formula  symmetry  system  lab value  method  remark  result
zinc-blende InP  F-43m  -  bulk modulus = 71.1 GPa  RPBE  -  bulk elastic modulus 54 GPa
alpha-lithium nitride  -  -  band gap = 2.18 eV (hexagonal alpha-Li3N, single crystal, optical measurement)  PBE0  -  calculated bandgap 2.7 eV
FeB-type LaSi  Pnma  -  a = 8.38, b = 3.99, c = 6.02 Å (diffraction, on the paper's own axes)  HSE06+D3  -  a 8.323 Å; unit-cell edge length b 3.925 Å; lattice parameter c 5.947 Å
chalcopyrite silver indium telluride  -  -  formation enthalpy = -123 kJ/mol, or -0.3187 eV/atom  r2SCAN+rVV10, corrected for spin-orbit coupling  -  formation energy -0.3 eV/atom
rock salt zirconium monocarbide  -  -  Young's modulus = 390 GPa (cubic, 300 to 700 K), C11 = 470 GPa (roughly, at room temperature, from phonon dispersion curves)  DFT-r2SCAN  -  E_iso 412 GPa; single-crystal elastic constant C11 472 GPa; single-crystal elastic constant C33 472 GPa
defect chalcopyrite cadmium thiogallate  -  -  smallest direct gap = 3.25 eV (thiogallate, 300 K, forbidden transition, optical)  r2SCANh  -  calculated lowest direct bandgap 3.35 eV
rutile titania  P42/mnm  geometry optimized at the r²SCAN-D4 level  refractive index = 2.58 (rutile, single crystal, at 633 nm), size of the birefringence = 0.287 (rutile, mean value)  DFT-r2SCAN  of the electrons alone, at long wavelengths  refractive index (RI) 2.64; birefringence 0.223
alpha-BaZn2As2  Pnma  -  a = 10.01, b = 4.246, c = 10.91 Å (diffraction, on the paper's own axes)  RPBE  -  a 10.280 Å; unit-cell edge length b 4.333 Å; lattice parameter c 11.086 Å
tetragonal CsAuBr3 perovskite  I4/mmm  -  -  revTPSS  -  cell volume per atom 35 A^3/atom
monoclinic gallium(III) chloride  C2/m  -  volume = 29.31 Å³/atom (diffraction)  rev-vdW-DF2  -  cell volume per atom 29 A^3/atom
ulexite (NaCaB5O6(OH)6·5H2O)  -  -  -  r2SCAN+rVV10, Reuss's bound at 300 K  -  bulk elastic modulus 38 GPa
scheelite-type lead(II) molybdate  -  -  a = 5.47, c = 12.18 Å (scheelite)  optB86b-vdW  -  a 5.455 Å; lattice parameter c 12.103 Å